Computed values

Compound	Space group	Method	Remark	Volume [Å³ per atom]	expt.
tetragonal zirconium silicon telluride	P4/nmm	r²SCAN+rVV10	doubtful: it relaxed to a cell whose proportions differ from the given one's by over 8%	22.3	volume = 21.66 Å³/atom (295 K, diffraction)